{"formula": "Be₁₁PdSe₁₂ (beryllium palladium selenide)", "sg": "P321", "xc": "DFT-r2SCAN", "volume [Å³ per atom]": 18.0}
{"formula": "Cu₃Te₄ (copper telluride)", "sg": "P-42m", "xc": "r2SCAN+rVV10", "volume [Å³ per atom]": 24.8}
{"formula": "La₆UN₈ (lanthanum uranium nitride)", "sg": "Fm-3m", "xc": "DFT-r2SCAN", "volume [Å³ per atom]": 19.0}
{"formula": "CsLaIr4Ge4", "sg": "P4/nmm", "xc": "DFT-r2SCAN", "volume [Å³ per atom]": 22.0}
{"formula": "Ca6Au5", "sg": "Immm", "xc": "DFT-r2SCAN", "volume [Å³ per atom]": 25.5}
{"formula": "Pb₇Bi₃Te₈ (lead bismuth telluride)", "sg": "P-3m1", "xc": "DFT-r2SCAN", "volume [Å³ per atom]": 34.7}
{"formula": "Bi₂SeS₂", "sg": "P321", "xc": "rev-vdW-DF2", "volume [Å³ per atom]": 28.4}
{"formula": "BaAl2O4", "sg": "P6322", "xc": "r2SCAN+rVV10", "volume [Å³ per atom]": 14.7, "measured": "volume = 14.88 Å³/atom (diffraction)"}
{"formula": "intermetallic Fe₂Ga", "sg": "I4/mmm", "xc": "DFT-r2SCAN", "volume [Å³ per atom]": 12.4}
{"formula": "Mg2HfIr2", "sg": "I4/mmm", "xc": "DFT-r2SCAN", "volume [Å³ per atom]": 16.9}
{"formula": "BeAl₂B₂ (beryllium aluminum boride)", "sg": "Cmmm", "xc": "DFT-r2SCAN", "volume [Å³ per atom]": 9.7}
{"formula": "NdB6", "sg": "Pm-3m", "xc": "DFT-r2SCAN", "volume [Å³ per atom]": 10.1, "measured": "volume = 10.05 Å³/atom (diffraction)"}
{"formula": "Fe₂O₃ (iron oxide)", "sg": "C2/c", "xc": "r2SCAN+U", "volume [Å³ per atom]": 10.9, "measured": "volume = 10.07 Å³/atom (293 K, diffraction)"}
{"formula": "W24Mo3TcGeAs", "sg": "P4mm", "xc": "DFT-r2SCAN", "volume [Å³ per atom]": 15.8}
{"formula": "Co2BeZn", "sg": "P4/mmm", "case": "no spin", "xc": "DFT-r2SCAN", "volume [Å³ per atom]": 10.0}
{"formula": "Rb4Sr2ZrNbO7N", "sg": "Pc", "xc": "r2SCAN+rVV10", "volume [Å³ per atom]": 17.0}
{"formula": "Co₂FeN₃ (cobalt iron nitride)", "sg": "Imm2", "xc": "DFT-r2SCAN", "volume [Å³ per atom]": 9.4}
{"formula": "NaTlF4", "sg": "I41/amd", "xc": "r2SCAN+rVV10", "volume [Å³ per atom]": 12.7}
{"formula": "Pt4Ag4Ga", "sg": "P-3m1", "xc": "DFT-r2SCAN", "volume [Å³ per atom]": 16.7}
{"formula": "CuK₁₇C₁₈O₁₈N₁₈", "sg": "C2", "xc": "DFT-r2SCAN", "volume [Å³ per atom]": 14.2}
{"formula": "CuAl₂O₄ (copper aluminum oxide)", "sg": "I4₁/amd", "xc": "r2SCAN+U", "volume [Å³ per atom]": 9.3, "measured": "CuAl2O4 (Fd-3m): volume = 9.33 Å³/atom (diffraction)"}
{"formula": "KGaS₂ (potassium gallium sulfide)", "sg": "I-42d", "xc": "r2SCAN+rVV10", "volume [Å³ per atom]": 24.6}
{"formula": "ilmenite SnTiO₃", "xc": "r2SCAN+U+rVV10", "volume [Å³ per atom]": 15.2}
{"formula": "Ag₂Te (silver telluride)", "sg": "Cc", "case": "without spin polarization", "xc": "r2SCAN+rVV10", "volume [Å³ per atom]": 23.8, "measured": "Ag2Te (P21/c): volume = 22.61 Å³/atom (diffraction)"}
{"formula": "InZnAsTe", "sg": "Pmn2₁", "xc": "r2SCAN+rVV10", "volume [Å³ per atom]": 28.1}
{"formula": "CuLi₂PO₄", "sg": "Pmn2₁", "xc": "DFT-r2SCAN", "volume [Å³ per atom]": 10.1}
{"formula": "Ti₁₃W₂O₃₂ (titanium tungsten oxide)", "sg": "Fmmm", "xc": "r2SCAN+rVV10", "volume [Å³ per atom]": 10.6}
{"formula": "NaSr7Ir4Nb4O24", "sg": "R3", "xc": "DFT-r2SCAN", "volume [Å³ per atom]": 12.5}
{"formula": "Ac₃BiS₃ (actinium bismuth sulfide)", "sg": "P2₁3", "xc": "r2SCAN+rVV10", "volume [Å³ per atom]": 29.6}
{"formula": "Cs2Ba4Sc22Ge6N17", "sg": "I4/mmm", "xc": "DFT-r2SCAN", "volume [Å³ per atom]": 17.8}
{"formula": "NiRe₂O₆ (nickel rhenium oxide)", "sg": "P4₂/mnm", "xc": "DFT-r2SCAN", "volume [Å³ per atom]": 10.3}
{"formula": "Zr₉C₃As₄N₃", "sg": "R3m", "xc": "DFT-r2SCAN", "volume [Å³ per atom]": 15.1}